DFT results

Measurements on AlSb (F-43m) find a shear modulus of 31.9 GPa, a Young's modulus of 83 GPa (polycrystal, 298 K), a C11 of 89.39 GPa (sphalerite, 300 K, ultrasonic wave propagation), a C12 of 43.41 GPa (single crystal, 298 K) and a C44 of 41.5 GPa (single crystal, 298 K, adiabatic). With GGA-PBEsol, we obtain for AlSb (F-43m) a modulus of rigidity (Hill average) of 29.08 GPa, a Hill-averaged Young's modulus of 74.01 GPa, an elastic stiffness c11 of 81.16 GPa, an elastic stiffness c12 of 40.80 GPa and an elastic stiffness c44 of 37.14 GPa.
With CHGNet 0.3.0 (machine-learned potential), we obtain for α-LiBO2 (-2.25% uniaxial strain along [001], other dimensions held) a strain energy of 0.599 meV atom⁻¹ and a uniaxial normal stress (compression negative) of -0.896 GPa.